DFT results

According to PBEsol, PdNi6Sn4 (space group P3m1) has a density of states within about 0.4 eV of the Fermi level of 0.583 states/eV per atom.
At the revTPSS level, Cs2PtTeO6 (space group P-3m1) shows a volume of 19.8 Å³/atom.
At the MACE-MPA-0 (machine-learned potential) level, Gd2Au2In (space group P4/mbm) shows an elastic constant C44 of 41.02 GPa, a Poisson's ratio (Hill average) of 0.325, a longitudinal speed of sound in a polycrystal of 3.293 km/s, a transverse speed of sound in a polycrystal of 1.676 km/s and an elastic Debye temperature of 192.3 K.
At the HSE06 level, stannite copper cadmium germanium selenide (-3% biaxial strain parallel to (100)) shows a lattice constant c of 10.82 Å, a density of 5.714 g/cm³, a mean distance to the nearest neighbour of 2.420 Å, a shortest distance from Cd to its first shell of neighbours of 2.660 Å, a longest distance from Cd to its first shell of neighbours of 2.660 Å and a strain normal to the (100) plane of 3.528 %. In experiments on unstrained Cu2CdGeSe4 (I-42m), a = 5.747, c = 11.051 Å (powder X-ray diffraction). In experiments on unstrained Cu2CdGeSe4 (stannite, I-42m), the density is 5.707 g/cm³ (300 K, X-ray).
According to r2SCAN+D3(BJ), α-mercury sulfide (remark: doubtful) has a formation energy of -0.27 eV/atom. When it is measured, the formation enthalpy is -58.2 kJ/mol, or -0.302 eV/atom (298 K, red form).
According to r2SCAN+SOC, Hf4ZrN4 (space group I4/m) (remark: doubtful: it includes the strain energy of another functional's geometry) has a formation energy of -1.72 eV/atom.
According to HISS, C4H6N6O3 (space group C2/c) (+2.4% biaxial strain in the (001) plane, other dimensions held) has a calculated band gap of 4.08 eV.
According to PBEsol, SrAg2F8 (space group I422) has a calculated band gap of 1.65 eV.
At the r2SCAN+D3(BJ) level, CH4N2Se (space group Pmc21) (+5.4% [100]/[001] shear strain) (remark: doubtful) shows a hole mass (harmonic mean over directions) of 1.144 m_e.
At the r²SCAN level, Nb2Mn3Al (space group Cmmm) shows a density of 6.862 g/cm³, a mean distance to the nearest neighbour of 2.671 Å, a lattice constant a of 4.379 Å, a lattice constant b of 13.03 Å, a lattice constant c of 3.203 Å and a mean distance from the Nb site to its 8 nearest neighbours of 2.694 Å.
At the r²SCAN level, GeSi5 (space group P3m1) (-2.4% [11-20] uniaxial strain) shows a lattice constant a of 3.848 Å, a lattice constant c of 19.17 Å, a density of 2.923 g/cm³, a mean distance to the nearest neighbour of 2.345 Å, a shortest distance from Si to its first shell of neighbours of 2.337 Å and a longest distance from Si to its first shell of neighbours of 2.410 Å.
At the SCAN+rVV10 level, Ca2TaO4 (space group I4/mmm) (lattice parameters set to Sr2TaO4 values) shows a calculated band gap of 0.00 eV.
According to PBEsol, Os5Sn2Si (space group I4/mmm) has a bulk modulus of 241 GPa.
According to HSE06, Sr2AgCuS2F2 (space group P-4m2) has a lattice constant a of 4.029 Å, a lattice constant c of 8.929 Å, a density of 5.142 g/cm³ and a mean distance to the nearest neighbour of 2.522 Å.
According to TASK, Ga4AlP5 (space group I-4m2) (under an applied pressure of 6 GPa) (remark: doubtful) has a refractive index at 193 nm of 2.334.
According to r²SCAN, In3Ga2P5 (space group R-3m) has a calculated band gap of 0.00 eV.
At the PBEsol level, BaAu2HfTe4 (space group I222) (remark: doubtful) shows a mean electron effective mass of 0.68 m_e.
According to WC, SnSi2 (space group P6422) (remark: doubtful) has a density of states within about 0.2 eV of the Fermi level of 0.533 states/eV per atom.
At the RPA@r2SCAN level, MgScZr (space group I4mm) shows a formation energy of -0.04 eV/atom.
At the PET-MAD-S 1.6 (machine-learned potential) level, CsPbBr3 (space group P4/mbm) (-3% uniaxial strain along [001], other dimensions held) shows an energy relative to the unstrained cell of 6.194 meV/atom and a uniaxial stress, positive in tension of -1.679 GPa.
According to r²SCAN, Ti2AlN (space group P63/mmc) (+0.75% biaxial strain in the (11-20) plane) has a lattice constant a of 2.995 Å, a lattice constant c of 13.71 Å, a density of 4.285 g/cm³, a mean distance to the nearest neighbour of 2.271 Å, a shortest distance from Al to its first shell of neighbours of 2.838 Å and a longest distance from Al to its first shell of neighbours of 2.995 Å. In experiments on unstrained Ti2AlN (H phase, P63/mmc), the density is 4.3 g/cm³ (from X-ray lattice parameters). In experiments on unstrained Ti2AlN (P63/mmc), a = 2.99, c = 13.61 Å.
At the PBEsol level, FeIr6Cu (space group P4/mmm) shows a lowest optical phonon at the zone centre (negative if imaginary) of 86.08 cm⁻¹.
At the r²SCAN level, TaRh2 (space group Cmmm) (under biaxial strain of +1.5% in the (100) plane, other dimensions fixed) shows a calculated band gap of 0.00 eV.
At the rVV10 level, Mn2GeCl6 (space group C2/m) (up-down-up-down spin configuration) shows a largest spin moment on one atom of 4.348 μB and an energy relative to the parallel start of -8.296 meV per Mn atom.